{"formula": "InAlRuO6", "sg": "P-31c", "xc": "r2SCAN", "average volume per atom [Å^3/atom]": 10.8}
{"formula": "C2H4N5NaO6", "sg": "C2/c", "xc": "r2SCAN+rVV10", "average volume per atom [Å^3/atom]": 10.7}
{"formula": "Rb2PbCeO4", "sg": "P2/m", "xc": "r2SCAN", "average volume per atom [Å^3/atom]": 18.9}
{"formula": "Li4SeO5", "sg": "C2/c", "xc": "r2SCAN", "average volume per atom [Å^3/atom]": 9.6}
{"formula": "NaTlS2", "sg": "R-3m", "xc": "r2SCAN", "average volume per atom [Å^3/atom]": 22.2}
{"formula": "Na4CrTi3S8", "sg": "R3m", "xc": "r2SCAN", "average volume per atom [Å^3/atom]": 18.2}
{"formula": "Ti5Sn3P", "sg": "P6_3/mcm", "xc": "r2SCAN", "average volume per atom [Å^3/atom]": 17.8}
{"formula": "B2 YAu", "sg": "Pm-3m", "lab value": "volume 22.54 Å³/atom (diffraction)", "xc": "r2SCAN", "average volume per atom [Å^3/atom]": 23.0}
{"formula": "Rb3CeTb3Se8", "sg": "R-3m", "xc": "r2SCAN+rVV10", "average volume per atom [Å^3/atom]": 32.3}
{"formula": "FrRaNbSe4", "sg": "P21/m", "xc": "r2SCAN+rVV10", "average volume per atom [Å^3/atom]": 36.2}
{"formula": "Ba2Sr3Sn4", "sg": "P2_1/c", "xc": "r2SCAN", "average volume per atom [Å^3/atom]": 38.6}
{"formula": "Sr3In3Al2", "sg": "Cmcm", "xc": "r2SCAN", "average volume per atom [Å^3/atom]": 29.5}
{"formula": "Cu9Al4", "sg": "P-43m", "xc": "r2SCAN", "average volume per atom [Å^3/atom]": 12.3}
{"formula": "Ni5Sn7", "sg": "I4mm", "xc": "r2SCAN", "average volume per atom [Å^3/atom]": 18.1}
{"formula": "Rb2Ti(PO4)2", "sg": "P-3", "xc": "r2SCAN", "average volume per atom [Å^3/atom]": 16.0}
{"formula": "La4PdGa3", "sg": "Pmm2", "xc": "r2SCAN", "average volume per atom [Å^3/atom]": 27.3}
{"formula": "Ti6BeSb2", "sg": "P-62m", "xc": "r2SCAN", "average volume per atom [Å^3/atom]": 17.3}
{"formula": "Rb2RuOs3O12", "sg": "R-3m", "xc": "r2SCAN", "average volume per atom [Å^3/atom]": 14.3}
{"formula": "CaV2F12", "sg": "P-1", "xc": "r2SCAN+rVV10", "average volume per atom [Å^3/atom]": 13.2}
{"formula": "Mg6Pt2Sn", "sg": "Immm", "xc": "r2SCAN", "average volume per atom [Å^3/atom]": 20.6}
{"formula": "Ba2Sr6PdPt", "sg": "Fm-3m", "xc": "r2SCAN", "average volume per atom [Å^3/atom]": 46.0}
{"formula": "Mg3Ir2Si", "sg": "Fd-3m", "xc": "r2SCAN", "average volume per atom [Å^3/atom]": 16.2}
{"formula": "Ba2InAlTe5", "sg": "Cmc2_1", "xc": "r2SCAN+rVV10", "average volume per atom [Å^3/atom]": 35.2}
{"formula": "CrMn4Co10Ge5", "sg": "R-3m", "xc": "r2SCAN", "average volume per atom [Å^3/atom]": 11.5}